Simulation summary

Cu5InF8 (space group I-4) by BLYP -> density of states within about 0.4 eV of the Fermi energy 0.247 states/eV per atom
Sn2CrMoS8 (space group P3m1) by WC (remark: not the ground state) -> calculated band gap E_g 0.00 eV
In2S (indium(I) sulfide) (space group P-3m1, trigonal) by HSE (remark: without LO-TO splitting) -> top zone-centre optical mode 126 cm⁻¹
Ba2PI (space group P-3m1, trigonal) by HSE -> calculated minimum direct band gap 2.151 eV
Li3N (lithium nitride) (space group Pm-3m, cubic) by HSE -> calculated band gap E_g 1.72 eV; vs measured: Li3N (P6/mmm): band gap 2.2 eV (300 K)
MgSc2Ir (space group P4/mmm, tetragonal), at the lattice parameters of MgSc2Ni by HSE -> density of states within about 0.2 eV of the Fermi energy 0.481 states/eV per atom
HfS2 (hafnium disulfide) (space group R-3m, rhombohedral) by HSE06+D3 (remark: without LO-TO splitting) -> top zone-centre optical mode 336 cm⁻¹; vs measured: HfS2 (1T, P-3m1): highest zone-centre phonon 340.2 cm⁻¹ (300 K, Raman scattering)
Mo2Ag2Cu (space group I4mm, tetragonal), uniaxial strain ∥ [001]: +2.4% by HSE -> calculated band gap E_g 0.00 eV
LiYTe2 (space group I41/amd, tetragonal) by HSE -> calculated minimum direct band gap 1.590 eV
Pd3Sn (space group Pmmn, orthorhombic), at the lattice parameters of Cu3Sn by vdW-DF2 (remark: doubtful: it relaxed to a cell whose proportions differ from the given one's by over 8%) -> density of states within about 0.2 eV of the Fermi energy 0.380 states/eV per atom
NbCd2 (space group P6/mmm) by MS-PBEl -> volume 19.4 Å³/atom
Sn5Se7 (space group C2/m, monoclinic) by HSE -> volume 27.7 Å³/atom